With r²SCAN, we obtain for a (0001) film of Li2NiO2 (about 10 Å thick) an electron affinity of 0.83 eV.

Calculations on the (11-20) face of thallium hexafluorogermanate (Tl2GeF6) in P-3m1, trigonal (film thickness 5.8 Å) with LDA yield an electron affinity of 2.72 eV.

With LDA, we obtain for a sheet of MoTe2 in P-6m2 (3 layers) (remark: doubtful) an electron affinity of 4.18 eV. Experiment gives MoTe2 (P63/mmc) an electron affinity of 4.14 eV (film, 5.6 nm, UPS valence edge combined with the Tauc gap).

Calculations on the (10-11) face of SrAs2O6 in P63/mcm, hexagonal (film thickness 3.9 Å) with HSE03 yield an electron affinity of 3.67 eV.

With TASK, we obtain for the (010) face of BaCuSbSe3 in P21/m, monoclinic (film thickness 8.2 Å) an electron affinity of 2.26 eV.

Calculations on the (11-20) surface of SrPdF6 in R-3m (3.6 Å film) with HSE06 yield an electron affinity of 5.44 eV.

With rVV10, we obtain for a two-dimensional structure of CdI2-type vanadium(II) bromide in P-3m1, trigonal (1 ML) (remark: not the ground state) an electron affinity of 3.42 eV.

Calculations on a two-dimensional structure of ordered W0.5Mo0.5Se0.5Te1.5 in Pmn21, orthorhombic (2-layer) with SCAN (remark: doubtful) yield an electron affinity of 4.22 eV.

Calculations on a neutral Cl vacancy in a sheet of CaPb2O2Cl2 (35-atom cell) with r2SCAN+rVV10 (remark: doubtful) yield an electron affinity of 3.12 eV.

Calculations on the (11-20) face of ordered Cd0.25Zn0.75Te in R3m, rhombohedral (film thickness 10.9 Å) with HLE16 yield an electron affinity of 4.35 eV.

With GGA-PBEsol, we obtain for the (001) face of ordered Si0.5Ge0.5 in Pnnm, orthorhombic (7.9 Å layer with hydrogen surface passivation) an electron affinity of 3.46 eV.

With GGA-PBEsol, we obtain for the (110) face of chalcopyrite CdSiSb2 (film thickness 4.5 Å) an electron affinity of 4.38 eV.